CrNb3S6 (P6322): theory against experiment

### Net moment
| source | value | notes |
|---|---|---|
| BLYP | 0.301 μB/atom | calculated |
| GGA-PBE | 0.301 μB/atom | calculated |
| r²SCAN+rVV10 | 0.302 μB/atom | calculated |
| r²SCAN | 0.302 μB/atom | calculated |
| expt. | 0.29 μB | saturation moment per atom, sqrt3 x sqrt3 Cr-intercalated 2H-NbS2, 4.2 K, M(H) magnetometry |

### Lattice constant c
| source | value | notes |
|---|---|---|
| GGA-PBEsol | 11.89 Å | calculated |
| expt. | 12.108 Å | sqrt3 x sqrt3 Cr-intercalated 2H-NbS2, 293 K, single crystal X-ray diffraction |

### Debye temperature
| source | value | notes |
|---|---|---|
| r²SCAN | 482 K | calculated |
| expt. | 419 K | single crystal, calorimetric, low-temperature heat capacity |

### Lattice constant a
| source | value | notes |
|---|---|---|
| GGA-PBEsol | 5.711 Å | calculated |
| expt. | 5.74 Å | sqrt3 x sqrt3 Cr-intercalated 2H-NbS2, 293 K, single crystal X-ray diffraction |
| expt. | 5.741 Å | hexagonal Nb3CoS6 type, powder x-ray diffraction |